Computed values

trigonal HfZrSnO6 [P3m1] (at 7.5 GPa) was studied in LAK, where its computed band gap equals 3.64 eV.
tetragonal Cs2Pb2Cl3Br3 [P4mm] (at 2 GPa) was studied in PBEsol+D3(BJ), where its computed band gap equals 1.86 eV. As measured, CsPbBr1.5Cl1.5 (alloy, Pnma) at ambient pressure has a band gap of 2.72 eV.